Calculated properties

SrCu₂As₂ (space group #139) was studied in LDA, where its D(E) averaged from about 0.2 eV below to about 0.2 eV above EF equals 0.388 states/eV per atom. Within PBE+D3(BJ), GeSiC2 (space group P-6m2) is found to have a C13 of 0.24 GPa, a C33 of 33.05 GPa, a C44 of 9.00 GPa and a Voigt-Reuss-Hill Poisson ratio ν_VRH of 0.243. Within PBEsol, Ti₂PtAl (space group #123) is found to have a ρ_calc of 8.483 g/cm³, a mean nearest-neighbour distance of 2.725 angstrom, an a-axis lattice constant of 3.355 angstrom, a c lattice constant of 5.528 angstrom and a mean distance d_avg of the 8 nearest atoms from the Pt site of 2.731 angstrom. antifluorite potassium monoxide was studied in PBE, where its average volume per atom equals 23 Å³ per atom. As measured, it has a volume of 22.22 Å³/atom (diffraction). Within rigid-ion Morse (force field), zinc(II) oxide (ZnO) is found to have an average volume per atom of 12 Å³ per atom. Experimentally, it has a volume of 11.90 Å³/atom (293 K, diffraction). HgZn2Se2Te (space group P3m1) was studied in Stillinger-Weber (force field), where its bulk modulus B0 equals 62 GPa. Within r2SCAN, molybdenum (Mo) ([001]–[110] shear strain: +3%) (remark: doubtful) is found to have a strain energy of 4.581 meV atom⁻¹. Within PBEsol, wurtzite InN (space group P63mc) (-1% uniaxial strain along [0001]) is found to have a mean transverse strain ε_trans of 0.286 %. BAl2P3 (space group Imm2) was studied in PBEsol, where its ρ_calc equals 2.541 g/cm³, its mean nearest-neighbour distance equals 2.114 angstrom, its a-axis lattice constant equals 3.586 angstrom, its cell length b equals 10.94 angstrom, its c lattice constant equals 5.253 angstrom and its mean distance d_avg of the 4 nearest atoms from the B site equals 2.033 angstrom. antifluorite dilithium telluride (uniaxial strain ε = -1.2% along [111]) was studied in PBEsol, where its electron effective mass m* equals 0.34 m₀. Within GW (G0W0 from PBE), ordered AlAs₀.₇₅P₀.₂₅ (space group #215) is found to have a theoretical band-gap energy of 1.9 eV. cadmium(II) telluride (CdTe) (under 4.5 GPa) was studied in PBEsol, where its electron effective mass m* equals 0.07 m₀. In experiments on CdTe (zincblende, F-43m) at ambient pressure, the electron mass is 0.1 m_e (300 K). Ta₂VN₃ (space group #189) was studied in PBEsol (remark: without LO-TO splitting), where its highest Γ-point phonon frequency equals 714 cm⁻¹. K2Te (space group Fm-3m) (at 1.5 GPa) was studied in PBEsol, where its average volume per atom equals 40 Å³ per atom. As measured, K2Te (Fm-3m) at ambient pressure has a volume of 45.15 Å³/atom (diffraction). Within PBEsol, HfSiC₂ (space group #156) ((0001) in-plane biaxial strain of +0.8%) is found to have a shear modulus (VRH average) of 62.47 GPa, an aggregate Young's modulus Y (VRH) of 166.3 GPa, a C11 of 275.3 GPa, a C12 of 101.4 GPa and a C13 of 128.3 GPa. Within PET-MAD-S 1.6 (machine-learned potential), InAuAgSn (space group #156) is found to have a shear modulus (VRH average) of 11.10 GPa, an aggregate Young's modulus Y (VRH) of 31.52 GPa, a C11 of 74.23 GPa, a C12 of 68.68 GPa, a C13 of 47.09 GPa and a C33 of 119.8 GPa. Within CHGNet 0.3.0+D3(BJ) (machine-learned potential), PbMg2N2 (space group P-3m1) is found to have a lowest optical phonon frequency at Γ (imaginary shown as negative) of -67.04 cm⁻¹. Within PET-OMAD-S (machine-learned potential), Hf₃Be (space group #194) is found to have an average volume per atom of 18 Å³ per atom. ordered Ga₀.₅Al₀.₅N (space group #156) was studied in HSEsol, where its theoretical band-gap energy equals 4.2 eV. Within PET-OMAD-S (machine-learned potential), titanium mononitride (TiN) (uniaxial strain ε = +2.4% along [111]) is found to have a strain energy of 5.695 meV atom⁻¹ and a uniaxial stress σ (positive in tension) of 7.942 GPa. Within LDA, ordered In₀.₂₅Ga₀.₅Al₀.₂₅As (space group #111) is found to have an average volume per atom of 23 Å³ per atom. B1 calcium monoselenide was studied in LDA, where its bulk modulus B0 equals 58 GPa. In the lab, it shows a bulk modulus of 52 GPa (298 K, isothermal). ordered Ba₀.₇₅Sr₀.₂₅S (space group #221) was studied in HSE06, where its theoretical band-gap energy equals 3.2 eV. half-Heusler LuNiSb (space group F-43m) was studied in PET-OMAD-S (machine-learned potential), where its bulk modulus B0 equals 107 GPa. Cu (space group Fm-3m) was studied in EAM (force field), where its longitudinal sound velocity vl (polycrystalline) equals 4.753 km s⁻¹, its polycrystalline shear wave velocity equals 2.317 km s⁻¹ and its Debye temperature derived from elastic moduli equals 340.3 K. Measurements on it find a longitudinal speed of sound of 4.7 km/s (polycrystal, 293 K), a transverse speed of sound of 2.27 km/s (298 K) and a Debye temperature of 315 K (fcc, mean value). Within PBEsol, D022 tantalum trialuminide (space group #139) is found to have a polycrystalline shear wave velocity of 3.962 km s⁻¹ and a Debye temperature derived from elastic moduli of 520.6 K. Within PBEsol, α-elemental tin (space group #227) ((001) in-plane biaxial strain of -3%) (remark: without LO-TO splitting) is found to have a highest Γ-point phonon frequency of 192 cm⁻¹. In the lab, Sn (diamond cubic (alpha-Sn), Fd-3m) shows a highest zone-centre phonon of 198 cm⁻¹ (film, 300 K, Raman spectroscopy). Within SevenNet-l3i5 (machine-learned potential), ordered Si₀.₅Ge₀.₅ (space group #187) ((101̄0) in-plane biaxial strain of -2.4%) is found to have a strain energy of 10.99 meV atom⁻¹ and an average in-plane stress (tensile positive) of -3.397 GPa. cubic boron monoarsenide (space group #216) was studied in r2SCAN, where its theoretical direct band gap equals 3.451 eV. In the lab, it shows a smallest direct gap of 4.12 eV (zinc blende, 300 K, spectroscopic ellipsometry). Within PBEsol, rock-salt magnesium sulphide is found to have an average volume per atom of 17 Å³ per atom. In experiments on it, the volume is 17.61 Å³/atom (diffraction). Within r2SCAN, gallium(III) phosphide (GaP) is found to have a theoretical band-gap energy of 1.9 eV. In the lab, it shows a band gap of 2.26 eV (approximate). Within PBEsol, NaNCO (space group R3m) (+1.5% biaxial strain in the (0001) plane) (remark: without LO-TO splitting) is found to have a highest Γ-point phonon frequency of 2260 cm⁻¹.